[HSE] Bi₃SbSe₆ (Cm): calculated smallest direct gap = 0.67 eV
[HSE] Cu₂ZrSe₃ (C2/m): calculated smallest direct gap = 1.27 eV
[HSE] DyBiSe₃ (R3m) (remark: 4f levels left out): calculated smallest direct gap = 1.58 eV
[HSE] andalusite (Al₂SiO₅): calculated smallest direct gap = 6.83 eV; vs experimental value: band gap 9.2 eV (andalusite, 300 K, normal-incidence specular reflectance)
[HSE] Ga₄SnAs₂S (I4̄2m): calculated smallest direct gap = 1.10 eV, calculated band gap in the presence of spin-orbit coupling = 1.04 eV
[HSE] ordered Ga₀.₅Al₀.₅N (Pna2₁): calculated smallest direct gap = 4.39 eV, calculated band gap in the presence of spin-orbit coupling = 4.39 eV
[HSE] Sn2SiO6 (C2/c): calculated smallest direct gap = 3.89 eV
[HSE] AuGe₂Si₂₁O₄₈ (C2): calculated smallest direct gap = 1.21 eV
[HSE] Li4TeO5 (P-1): calculated smallest direct gap = 5.08 eV
[HSE] TmGaTe₂ (R3̄m) (remark: 4f levels left out): calculated smallest direct gap = 1.35 eV
[HSE] KTaB₂O₆ (Pmn2₁): calculated smallest direct gap = 5.58 eV
[HSE] GdCuS2 (P21/c): calculated smallest direct gap = 2.18 eV
[HSE] Ge4Se3S (Pmn21): calculated smallest direct gap = 1.08 eV, theoretical density = 5.09 g cm⁻³, energy above the convex hull of competing phases = 102 meV atom⁻¹
[HSE] Sr₃PbO₄ (Pmn2₁): calculated smallest direct gap = 3.42 eV
[HSE] Ba₃GaN₃ (P6₃/m): calculated smallest direct gap = 1.29 eV, calculated band gap in the presence of spin-orbit coupling = 1.18 eV
[HSE] La₃InO₆ (Cmc2₁): calculated smallest direct gap = 4.41 eV, calculated band gap in the presence of spin-orbit coupling = 4.25 eV
[HSE] La₄Bi₂O₉ (P1): calculated smallest direct gap = 3.86 eV, calculated band gap in the presence of spin-orbit coupling = 3.52 eV, theoretical density = 6.22 g cm⁻³, energy above the convex hull of competing phases = 86 meV atom⁻¹
[HSE] Mg₃O₂(OH)₂ (P3̄m1): calculated smallest direct gap = 5.99 eV
[HSE] CdSnSbP (Cc): calculated smallest direct gap = 0.58 eV
[r²SCAN] hexagonal YGaO₃ (P6₃cm): calculated smallest direct gap = 3.68 eV
[HSE] Pb₄Bi₂Se₇ (R3̄m): calculated smallest direct gap = 0.89 eV, calculated band gap in the presence of spin-orbit coupling = 0.37 eV
[HSE] Zn2Si2As3P (C2): calculated smallest direct gap = 1.78 eV, calculated band gap in the presence of spin-orbit coupling = 1.73 eV
[HSE] Li3Ba2TaN4 (C2/c): calculated smallest direct gap = 3.60 eV
[HSE] Bi₄GeTe₇ (P3̄m1): calculated smallest direct gap = 0.95 eV; vs experimental value: band gap 0.22 eV (0 K, intrinsic conductivity against temperature)
[HSE] CaZnTeS (R3m): calculated smallest direct gap = 2.64 eV, calculated band gap in the presence of spin-orbit coupling = 2.34 eV
[HSE] ordered Cd₀.₆Zn₀.₄Se₀.₈S₀.₂ (Imm2): calculated smallest direct gap = 1.89 eV, calculated band gap in the presence of spin-orbit coupling = 1.79 eV
[HSE06+D3] ZnGaPS (Pmm2): calculated smallest direct gap = 1.86 eV, calculated band gap in the presence of spin-orbit coupling = 1.75 eV, theoretical density = 4.19 g cm⁻³, energy above the convex hull of competing phases = 97 meV atom⁻¹
[HSE] AuI₃ (auric iodide) (P2₁/c): calculated smallest direct gap = 1.18 eV, calculated band gap in the presence of spin-orbit coupling = 0.67 eV
[HSE] Ruddlesden-Popper Sr₃Fe₂O₆: calculated smallest direct gap = 3.58 eV
[r2SCAN+U] NaBeMnF₅ (C2/c): calculated smallest direct gap = 4.35 eV
[HSE] VO₂ (vanadium(IV) oxide) (C2): calculated smallest direct gap = 2.23 eV, theoretical density = 4.03 g cm⁻³, energy above the convex hull of competing phases = -35 meV atom⁻¹; vs experimental value: VO2 (P21/c): density 4.65 g/cm³
[HSE] smithsonite (zinc(II) carbonate) (R3̄c): calculated smallest direct gap = 6.84 eV